RbH2I3O9 (P1): theory against experiment

Volume
- calculated, r2SCAN+rVV10: 14.43 Å³/atom
- calculated, DFT-r2SCAN: 15.11 Å³/atom
- calculated, HSE06+D3: 14.5 Å³/atom
- measured: 15.07 Å³/atom (293 K, diffraction)